PET-OMat-S (machine-learned potential) gives CaCl4Na2 [Cmmm] an enthalpy of formation of -2.23 eV per atom. PBEsol predicts that AgCs2NbSe4 [Fddd] has a cell volume per atom of 34.0 Å3/atom. In experiments on it, the volume is 34.89 Å³/atom (diffraction). HSE06 gives BaMnOS [P21/m] a minimum first-shell distance around Mn of 1.988 Å and a maximum first-shell Mn–neighbour separation r_max of 1.988 Å. SevenNet-0 (machine-learned potential) gives Mo2NbRu9 [P-3m1] a transverse wave speed cT in a polycrystalline solid of 1.923 km/s and a Debye temperature derived from elastic moduli of 265.8 K. rVV10 predicts that S2SeSn2Te [P3m1] (remark: without LO-TO splitting) has a highest-frequency Γ mode without LO–TO splitting of 287 cm^-1. optB88-vdW gives Al2CF2 [P-3m1] an effective mass of electrons of 0.48 m_e. PBEsol predicts that O3SnSr [Cmcm] has a static εr of 12.9. In experiments on O3SnSr (Pnma), the static permittivity is 12 (ceramic). PBEsol predicts that AsOsSb [Pmn21] has a transverse wave speed cT in a polycrystalline solid of 3.087 km/s and a Debye temperature derived from elastic moduli of 381.3 K. HSE06 gives Mg2Cd3S2Se3 [R3m] (on the lattice of Mg2Zn3S2Se3) a calculated minimum direct band gap of 2.335 eV. HSE06+D3(BJ) gives NSYZn [R-3m] a calculated minimum direct band gap of 1.929 eV. HSE06 gives Ti6Nb4CoPd [I4/mmm] (+1.5% biaxial strain in the (110) plane, other dimensions held) a calculated band gap of 0.00 eV. HSE06 gives HfNiSi3Zr [Amm2] a frequency of the lowest Γ-point optical mode (negative values denote imaginary frequencies) of 106.1 cm^-1. r²SCAN gives Mg2PdTi2 [I4/mmm] an enthalpy of formation of -0.10 eV per atom. DD-r²SCANH+SOC predicts that As2O8SrZr [C2/m] has a calculated band gap of 7.29 eV. r²SCAN+D3(BJ) gives BaCu2Mg [R3m] an enthalpy of formation of 0.06 eV per atom. r²SCAN predicts that PtS2 [Fd-3m] has a cell volume per atom of 20.8 Å3/atom. When PtS2 (P-3m1) is measured, the volume is 18.26 Å³/atom (diffraction). PET-OMat-S (machine-learned potential) predicts that Mo3TaW2 [P4mm] has a frequency of the lowest Γ-point optical mode (negative values denote imaginary frequencies) of 85.17 cm^-1. rVV10 predicts that CLi2S3 [P21/m] has an incompressibility of 26 GPa. r²SCAN+D3(BJ) gives Hf3TiO8 [C2/m] (-0.8% biaxial strain in the (001) plane) a cell volume per atom of 11.9 Å3/atom. PBEsol predicts that GeHfS4 [I41/a] has a VRH shear modulus G of 40.61 GPa, a Young's modulus E in the Hill approximation of 107.6 GPa, a stiffness matrix element C11 of 178.0 GPa, a stiffness matrix element C12 of 75.20 GPa, a stiffness matrix element C13 of 63.51 GPa and a stiffness matrix element C33 of 163.2 GPa. HISS gives Cu2HgSeSnTe3 [Cm] a calculated band gap of 0.74 eV. LDA predicts that Na2Mg2SbBi [P4mm] has a calculated minimum direct band gap of 0.529 eV. r²SCAN+D3(BJ) predicts that Zr3PtS4Se2Te2 [P1] has a cell volume per atom of 24.7 Å3/atom. r²SCAN gives Ca5Se4Te [Immm] (P = 0.5 GPa) a maximum first-shell Te–neighbour separation r_max of 3.117 Å and a volume change of -0.997 %.